Computed values

G0W0 with spin-orbit coupling predicts that CaSn2O3 (Pnma) has a computed VBM–CBM gap of 2.71 eV.

an optimally tuned hybrid with spin-orbit coupling gives ReTeSe (P$\bar{1}$) a computed VBM–CBM gap of 1.29 eV.

DFT-HSE06 predicts that CuHg2GaS4 (I-42m) has a computed VBM–CBM gap of 1.06 eV.

When BaCu2SnS4 (P3121) is measured, the band gap is 1.88 eV (UV-vis diffuse reflectance). DFT-HSE06 gives BaCu$_{2}$SnS$_{4}$ (P3$_{1}$21) a computed VBM–CBM gap of 1.61 eV.

In the lab, LaTe (Fm-3m) shows a band gap of 0 eV (NaCl type, a metal, no gap). DFT-r2SCAN gives rock salt LaTe (Fm$\bar{3}$m) a computed VBM–CBM gap of 0.00 eV.

DD-r2SCANH with spin-orbit coupling predicts that CuZn$_{2}$AlS$_{4}$ (I$\bar{4}$2m) has a computed VBM–CBM gap of 3.52 eV.

DFT-HSE06 predicts that AsSe2 (C2/m) has a computed VBM–CBM gap of 1.10 eV.

DD-RSH-CAM with spin-orbit coupling predicts that brownmillerite Sr$_{2}$In$_{2}$O$_{5}$ has a computed VBM–CBM gap of 3.55 eV.

r2SCAN0 gives FeSi$_{15}$(CN$_{2}$)$_{8}$N$_{16}$ (P1) a computed VBM–CBM gap of 1.86 eV.

DFT-r2SCAN predicts that GeNbSe (P4/nmm) has a computed VBM–CBM gap of 0.00 eV.

Experimentally, Zn2TaN3 (alloy, P63mc) has a band gap of 2.4 eV (film, UV-Vis absorption). DFT-HSE06 predicts that Zn$_{2}$TaN$_{3}$ (Cmc2$_{1}$) has a computed VBM–CBM gap of 3.51 eV.

DFT-r2SCAN gives Sc$_{2}$Rh$_{6}$P (Fm$\bar{3}$m) a computed VBM–CBM gap of 0.00 eV.

an optimally tuned hybrid with spin-orbit coupling predicts that In3SbS6 (P21/m) has a computed VBM–CBM gap of 2.40 eV.

DFT-HSE06 predicts that Sc3GeTe2 (Fddd) has a computed VBM–CBM gap of 0.00 eV.

DFT-HSE06 predicts that Lu$_{31}$YO$_{32}$(O$_{2}$)$_{16}$ (Cm) has a computed VBM–CBM gap of 5.93 eV.

DFT-PBEsol predicts that Y$_{4}$GeSe$_{3}$ (I4/mmm) has a computed VBM–CBM gap of 0.00 eV.

Experiment gives ZrB12 (Fm-3m) a band gap of 0 eV (a metal, no gap). DFT-PBEsol gives ZrB12 (Fm-3m) a computed VBM–CBM gap of 0.00 eV.

DFT-HSE06 predicts that BeCdSi$_{2}$P$_{4}$ (I$\bar{4}$) has a computed VBM–CBM gap of 2.06 eV.

DD-r2SCANH with spin-orbit coupling predicts that Ca$_{3}$MoO$_{6}$ (R$\bar{3}$) has a computed VBM–CBM gap of 5.00 eV.

In experiments on Ga1.5Al0.5O3 (alloy, monoclinic beta, C2/m), the band gap is 5.15 eV (film, XPS energy loss onset). DFT-HSE06 predicts that ordered Ga$_{1.5}$Al$_{0.5}$O$_{3}$ (R$\bar{3}$) has a computed VBM–CBM gap of 5.31 eV.

As measured, GaP (F-43m) has a band gap of 2.24 eV (300 K). GW (G₀W₀@r2SCAN) predicts that zinc blende GaP (start: r²SCAN) has a computed VBM–CBM gap of 2.38 eV.

DFT-HSE06 gives La$_{2}$Zn$_{2}$O$_{5}$ (Pnma) a computed VBM–CBM gap of 3.40 eV.

DFT-HSE06 gives KNaCdP$_{2}$O$_{7}$ (P2$_{1}$/c) a computed VBM–CBM gap of 5.50 eV.

G0W0 with spin-orbit coupling predicts that AlSbSe$_{3}$ (Cmc2$_{1}$) has a computed VBM–CBM gap of 2.15 eV.